We ran DFT-r2SCAN on hexagonal AgZn3 (#187) (+1.2% biaxial strain in the (0001) plane) and found that its volume is 15.2 Å³/atom.
When LiNi6O6F (I4/mmm) is calculated with PBE+U, the computed gap between filled and empty bands at the mesh's k-points, which can be wider than the band gap (0 if under 0.1 eV) is 3.24 eV.
When cubic NbC (#225) (on the lattice of VC) is calculated with DFT-PBEsol, the elastic constant C44 is 234.4 GPa, the Poisson's ratio (Hill average) is 0.289, the longitudinal speed of sound in a polycrystal is 11.21 km/s, the transverse speed of sound in a polycrystal is 6.102 km/s and the elastic Debye temperature is 983.9 K. In the lab, unstrained NbC (NaCl type, Fm-3m) shows a Debye temperature of 740 K (from elastic constants). In the lab, unstrained NbC (cubic, Fm-3m) shows a Poisson's ratio of 0.22 (293 K).
When CuGaO2 (R3m) (+0.5% uniaxial strain along [1-100]) is calculated with DFT-PBEsol, the lattice constant a is 3.256 Å, the lattice constant c is 15.60 Å, the density is 5.775 g/cm³, the mean distance to the nearest neighbour is 1.898 Å, the shortest distance from Cu to its first shell of neighbours is 1.947 Å and the longest distance from Cu to its first shell of neighbours is 1.957 Å. In the lab, unstrained CuGaO2 (R-3m) shows a density of 6.034 g/cm³ (X-ray).
When monoclinic InScBN3 (#8) is calculated with DFT-PBEsol, the hole mass (harmonic mean over directions) is 1.093 m_e.
When orthorhombic tridymite (SiO2) (#20) (-2.4% biaxial strain in the (001) plane) is calculated with PBE+D3(BJ), the volume is 12.7 Å³/atom. Experiment gives unstrained SiO2 (C2221) a volume of 15.08 Å³/atom (diffraction).
When monoclinic In3GaP2As2 (#8) (+0.8% biaxial strain in the (010) plane) is calculated with WC, the volume is 26.1 Å³/atom.
When monoclinic NbWS3Se (#12) (+1.5% biaxial strain in the (100) plane, other dimensions held) is calculated with PBE+D3(BJ), the computed band gap is 0.00 eV.